Within BEEF-vdW, the (001) surface of PdAu3Sn6 in P21/c (4.8 Å film) is found to have a work function of 4.5 eV.

Within PBEsol, a (001) slab of monoclinic Hf₂TiN₂ in C2/m, #12 (5.6 Å thick) is found to have a work function of 3.1 eV.

The (010) surface of Sc2HfPd3Ge3 in Amm2 (11.6 Å film) was studied in PBEsol, where its work function equals 3.6 eV.

Within PBEsol, a (110) slab of tetragonal W₅Mo in P4/mmm, #123 (8.9 Å thick) is found to have a work function of 4.9 eV.

Within MS-PBEl, a (101̄0) slab of hexagonal LaRhGa in P6̄2m, #189 (6.1 Å thick) is found to have a work function of 2.5 eV.

Within LDA, the (110) surface of Ti2Cr2C3 in C2/m (11.3 Å film) is found to have a work function of 3.3 eV.

The (110) surface of Sn2SSe2Te in Imm2 (10.9 Å film) was studied in N12, where its work function equals 4.6 eV.

Within r2SCAN, a (001) slab of orthorhombic MgAuAg₃ in Cmcm, #63 (8.1 Å thick) is found to have a work function of 4.1 eV.

Within r2SCAN, a (110) slab of monoclinic Zr₃Ni₂Si₄ in C2/m, #12 (10.8 Å thick) is found to have a work function of 3.7 eV.

A (101̄0) slab of trigonal Rh₂Al₃ in P3̄m1, #164 (10.8 Å thick) was studied in r2SCAN, where its work function equals 4.4 eV.

As measured, IrSi (Pnma) has a work function of 5.08 eV (photoemission in UHV). A (110) slab of MnP-type iridium monosilicide (5.6 Å thick) was studied in SOGGA, where its work function equals 4.8 eV.

Within LDA, a Sb atom occupying a Sn lattice site (Sb_Sn) in a sheet of stannic oxide (on 1 of 12 sublattice sites) (remark: doubtful) is found to have a work function of 5.6 eV.

Within HSE06, a (001) slab of monoclinic Ti₅O₂ in C2/c, #15 (8.0 Å thick) is found to have a work function of 2.9 eV.

Within PBEsol, the (111) surface of Ti2Rh6B in Fm-3m (9.0 Å film) is found to have a work function of 5.3 eV.

A (100) slab of tetragonal Nb₆PtGa in I4/mmm, #139 (9.5 Å thick) was studied in r2SCAN, where its work function equals 4.6 eV.

A (110) slab of tetragonal MgSc₅Ni₄ in P4/mmm, #123 (8.9 Å thick) was studied in HSE06, where its work function equals 3.4 eV.